Calculated properties

HSE06@PBE gives BiKO<sub>2</sub> [R-3m, rhombohedral] (at 2.5 GPa) a calculated band gap E<sub>g</sub> of 1.87 eV.

revPBE predicts that a sheet of GeBiSbTe4 (-0.5% biaxial strain in its plane) has a calculated band gap E<sub>g</sub> of 0.33 eV.

GGA-PBEsol gives GdSi<sub>4</sub>Y [I-4m2, tetragonal] (+1.12% shear strain between [001] and [100]) a calculated band gap E<sub>g</sub> of 0.00 eV.

GGA-PBE gives AsIn<sub>2</sub>P [R3m, rhombohedral] (-1.2% biaxial strain in the (11-20) plane) a calculated band gap E<sub>g</sub> of 0.00 eV.

GGA-PBE predicts that B<sub>4</sub>CoFeMo<sub>4</sub> [P4/m, tetragonal] has a calculated band gap E<sub>g</sub> of 0.00 eV.

PBE+D3(BJ)+SOC gives CdCu<sub>2</sub>SnTe<sub>4</sub> [I-42m, tetragonal] a calculated band gap E<sub>g</sub> of 0.00 eV.

DFT-LDA predicts that CoMnP [Pnma, orthorhombic] has a calculated band gap E<sub>g</sub> of 0.00 eV.

PBE+rVV10L predicts that Co<sub>8</sub>TaTi<sub>2</sub>W [P3m1, trigonal] has a calculated band gap E<sub>g</sub> of 0.00 eV.

HSE06 hybrid DFT gives Ca<sub>2</sub>O<sub>6</sub>TiZr [Amm2, orthorhombic] a calculated band gap E<sub>g</sub> of 4.45 eV.

r2SCAN meta-GGA gives NiPd<sub>2</sub>PtSi<sub>4</sub> [Pm, monoclinic] (-1% biaxial strain in the (001) plane) a calculated band gap E<sub>g</sub> of 0.00 eV.

r2SCAN meta-GGA predicts that cristobalite-type boron arsenate (+3% biaxial strain in the (110) plane, other dimensions held) has a calculated band gap E<sub>g</sub> of 4.98 eV.

GW (G₀W₀@PBE) predicts that AlIn<sub>3</sub>N<sub>4</sub> [P3m1, trigonal] has a calculated band gap E<sub>g</sub> of 0.70 eV.

GGA-PBE predicts that fluorite-type cobalt disilicide (+1.5% shear strain between [001] and [110]) has a calculated band gap E<sub>g</sub> of 0.00 eV.

r2SCAN meta-GGA gives Sc2AsPO8 [I-4m2] (+1.5% biaxial strain in the (001) plane) a calculated band gap E<sub>g</sub> of 4.81 eV.

GW (G₀W₀@PBEsol) predicts that AlB<sub>2</sub>N<sub>3</sub> [Cmc2<sub>1</sub>, orthorhombic] (at 16 GPa) has a calculated band gap E<sub>g</sub> of 5.91 eV.

GLLB-SC gives Ba<sub>2</sub>O<sub>6</sub>TiZr [P4mm, tetragonal] a calculated band gap E<sub>g</sub> of 3.75 eV. When Ba2O6TiZr (alloy, Pm-3m) is measured, the band gap is 3.3 eV (diffuse reflectance).

HSE06@PBE predicts that Ba<sub>2</sub>H<sub>3</sub>NO<sub>6</sub> [P-62m, hexagonal] (+1.2% biaxial strain in the (0001) plane) has a calculated band gap E<sub>g</sub> of 4.59 eV.

GW (G₀W₀@PBE) predicts that β-lithium nitride (+2.25% biaxial strain in the (10-10) plane) has a calculated band gap E<sub>g</sub> of 2.16 eV. In experiments on unstrained Li3N (P6/mmm), the band gap is 2.2 eV (300 K).

GGA-PBEsol predicts that GePb<sub>2</sub>S<sub>6</sub>Sn [Amm2, orthorhombic] has a calculated band gap E<sub>g</sub> of 1.17 eV.

GGA-PBEsol predicts that MgZn2-type TiZn<sub>2</sub> (+1.5% biaxial strain in the (0001) plane) has a calculated band gap E<sub>g</sub> of 0.00 eV.

B3PW91 predicts that diamond cubic tin has a calculated band gap E<sub>g</sub> of 0.00 eV. When it is measured, the band gap is 0.0 eV (α (gray tin), zero-gap).

GLLB-SC gives 8H-silicon carbide (+1% uniaxial strain along [1-100]) a calculated band gap E<sub>g</sub> of 2.97 eV. In experiments on unstrained SiC (8H, P63mc), the band gap is 2.86 eV (indirect, exciton gap).

GGA-PBEsol predicts that LiAsSe2 [Cc] has a calculated band gap E<sub>g</sub> of 0.47 eV. When it is measured, the band gap is 1.11 eV (powder).

SCAN gives Ge<sub>2</sub>TiV [Cmmm, orthorhombic] (on the lattice of TiNbGe2) a calculated band gap E<sub>g</sub> of 0.00 eV.